Hf₂Ti₃CN₄ (R3m), neutral N_C center, 40-atom cell; r²SCAN; average outward movement of the atoms coordinating the defect site: 0.013 Å; maximum host-atom displacement Δr_max: 0.026 Å
GaB₂As₃ (110) surface (Cmc2₁), 10.7 Å film; PBE+D4; electron affinity: 3.82 eV
Ga₆TeSe₅ (Cm); SevenNet-l3i5+D3(BJ) (machine-learned potential); V/N: 25.6 Å3/atom
K2NiF4-type Sr₂VO₄ (001) surface, 18.9 Å film; GGA-PBEsol; net magnetization: 0.10 μB per atom
Al3NAs2 (I-4m2), (100) surface, 3.8 Å film; GGA-PBE; electron affinity: 3.90 eV
In3Al2GaAs3Sb3 (Cm), Ge substituting for In (site 2 of 2), 16.7% Ge; r²SCAN; lattice parameter a: 7.461 Å; unit-cell edge length b: 12.91 Å; c-axis length: 7.529 Å; ⟨d_NN⟩ (dopant site, 4-fold coordination): 2.603 Å; volume change per atom: -1.008 %
Bi₂InSbS₂Te₄, neutral Bi_Te center (site 4 of 4) in a sheet, 20-atom cell; DFT-LDA (remark: doubtful); net spin magnetization integrated over the cell: 0.003 μB; largest atomic spin magnetic moment: 0.000 μB
SnSi₂ (I4/mmm); PET-OMat-S (machine-learned potential); V/N: 19.8 Å3/atom
Li₄NCl (112̄0) surface (R3̄m), 3.6 Å film; revPBE; computed smallest direct gap: 1.237 eV
TiSnS₃Se (P3m1), neutral Vac_S center (site 2 of 3), 24-atom cell; PBE+D3(BJ) (remark: doubtful: the moment doesn't fit the electron count, so bands are partly filled on this k-mesh); computed electronic gap between occupied and empty levels: 0.000 eV
PbSnSSe (112̄0) surface (R3m), 12.6 Å film; rVV10; electron affinity: 3.64 eV
4H-Ge (P63/mmc); GGA-PBEsol; lattice parameter a: 4.016 Å; c-axis length: 13.16 Å [measured: a = 3.99, c = 13.107 Å (4-layer polytype, powder X-ray diffraction refinement)]